HSE06 run on PbTe2 (No. 58) finished: calculated band gap = 0.8 eV
r2SCAN+rVV10 run on Rb2PdAgF6 (No. 225) (remark: doubtful: a missing or small moment may come from starting with too little spin, or none) finished: mean density of states in a window of roughly ±0.2 eV centred on EF = 0.397 states/eV per atom
PBEsol run on ordered WGe0.5Si1.5 (No. 38) finished: mean density of states in a window of roughly ±0.2 eV centred on EF = 0.114 states/eV per atom, unscreened plasma energy averaged over polarisation directions = 2.745 eV, mean ρ0 × λ over crystal directions = 45.10 10⁻¹⁶ Ω m²
PBEsol run on SrMg6Al2 (No. 123) finished: K0 = 39 GPa
PET-OMat-S (machine-learned potential) run on ScAlGe (P-62m) finished: lowest zone-center optical phonon frequency (negative if imaginary) = 84.90 cm⁻¹
N12 run on Cu3ZnGa2 (P4/mmm) finished: atomic volume = 13 Å3/atom
r²SCAN run on BaZn2Ni (R-3m) finished: ρ_calc = 6.039 g/cm3, avg. NN distance rNN = 2.683 Å, lattice parameter along the a axis = 4.240 Å, c lattice constant = 17.31 Å, mean distance between the zinc site and the 6 closest atoms = 2.529 Å
PBEsol run on ordered In0.8Al0.2N (No. 119) (remark: without LO-TO splitting) finished: highest optical phonon frequency at Γ = 637 cm⁻¹
TM run on TiHf2CN2 (No. 107) finished: atomic volume = 11 Å3/atom
r2SCAN+SOC run on MnZnSe2 (No. 115) finished: highest spin magnetic moment among all atomic sites = 4.209 Bohr magnetons, maximum absolute m_orb over all atomic sites = 0.014 Bohr magnetons
r²SCAN run on Al4NAs2P (No. 160) finished: lowest zone-center optical phonon frequency (negative if imaginary) = 66.39 cm⁻¹
HSE12s+SOC run on PdZn3N (No. 221) finished: atomic volume = 14 Å3/atom
PBEsol run on CaAuF5 (P-1), +0.5% biaxial strain in the (001) plane finished: lowest zone-center optical phonon frequency (negative if imaginary) = 67.51 cm⁻¹, average electronic part of the relative permittivity = 2.313, static refractive index n(0) averaged over directions = 1.521
HSE06 run on Sc2NiGa (P4/mmm) finished: elastic stiffness constant C13 = 80.12 GPa, elastic stiffness constant C33 = 117.9 GPa, elastic stiffness constant C44 = 59.87 GPa, Poisson's ratio (Voigt–Reuss–Hill average) = 0.292, vL (polycrystal) = 5.507 km/s, isotropic aggregate VS = 2.983 km/s
HSE06 run on NaCl finished: calculated band gap = 6.6 eV; vs experiment: band gap = 9.0 eV (approximate, optical absorption)
r²SCAN run on Ba4N2HCl (No. 166) finished: static relative permittivity = 55
r²SCAN run on ordered Ag2ZnSiSe1.5S2.5 (No. 1) finished: static relative permittivity = 9
OFR2 run on Hf2ZrN (No. 65) finished: formation energy per atom = -1.1 eV/atom
PBEsol run on ordered Hg0.25Cd0.75S (No. 115) (remark: without LO-TO splitting) finished: highest optical phonon frequency at Γ = 286 cm⁻¹
LDA run on PtRh3 (Cmmm) finished: mean density of states in a window of roughly ±0.2 eV centred on EF = 1.419 states/eV per atom, mean Fermi velocity ⟨vF⟩ = 4.284 10⁵ m/s
GAM run on Nb3AsP2 (No. 43) finished: K0 = 184 GPa
PBEsol run on Li7TaO6 (No. 146), (0001) plane strained biaxially by +2.4% finished: calculated minimum vertical band gap = 4.639 eV
r²SCAN run on YInO3 (No. 194), with the lattice vectors of LaInO3 (remark: without LO-TO splitting) finished: highest optical phonon frequency at Γ = 578 cm⁻¹; vs experiment: unstrained YInO3 (P63cm): highest zone-centre phonon = 611 cm⁻¹ (powder, 295 K, Raman)
PBEsol run on 2H-SiC (P63mc) (remark: without LO-TO splitting) finished: highest optical phonon frequency at Γ = 829 cm⁻¹; vs experiment: SiC (3-layer polytype, F-43m): highest zone-centre phonon = 795 cm⁻¹ (Raman)
PBEsol run on Cu3Al3Se4S2 (No. 8) finished: GH = 22.97 GPa, VRH-averaged elastic modulus E = 62.27 GPa, highest Γ-point phonon frequency of the simulation cell = 483.1 cm⁻¹, alloy formation enthalpy from the P3m1 parent compounds CuAlSe2 and CuAlS2 = 2.071 meV/atom, Poisson's ratio (Voigt–Reuss–Hill average) = 0.356, vL (polycrystal) = 4.811 km/s
r2SCAN+rVV10 run on ordered HfS0.5SeTe0.5 (No. 156) finished: lattice parameter along the a axis = 3.772 Å, c lattice constant = 12.71 Å, ρ_calc = 7.155 g/cm3, avg. NN distance rNN = 2.662 Å
r²SCAN run on MoPAs (No. 36), (001) plane strained biaxially by -1.5% finished: atomic volume = 16 Å3/atom
DD-RSH-CAM run on KSr2O6I (No. 148), +1.5% biaxial (11-20) strain at constant perpendicular cell length finished: calculated band gap = 6.9 eV
PET-OMAD-S (machine-learned potential) run on Sc2GaN3 (No. 164) finished: elastic stiffness constant C44 = 81.90 GPa, Poisson's ratio (Voigt–Reuss–Hill average) = 0.284, vL (polycrystal) = 8.084 km/s, isotropic aggregate VS = 4.441 km/s, elastic Debye temperature θD = 671.9 K
PBEsol run on Ta5Mo (Cmmm) (remark: without LO-TO splitting) finished: highest optical phonon frequency at Γ = 203 cm⁻¹
r²SCAN run on ordered YTiGe0.5Si0.5 (No. 99) finished: mean density of states in a window of roughly ±0.2 eV centred on EF = 0.941 states/eV per atom, unscreened plasma energy averaged over polarisation directions = 2.428 eV, in-plane Drude plasma frequency = 2.650 eV, unscreened plasma frequency along c = 1.909 eV, mean ρ0 × λ over crystal directions = 20.78 10⁻¹⁶ Ω m², ρλ perpendicular to the c-axis = 17.77 10⁻¹⁶ Ω m²
PET-OMAD-S (machine-learned potential) run on SrCaZnAs2 (No. 36), (100) plane strained biaxially by -0.8% finished: lowest zone-center optical phonon frequency (negative if imaginary) = 77.38 cm⁻¹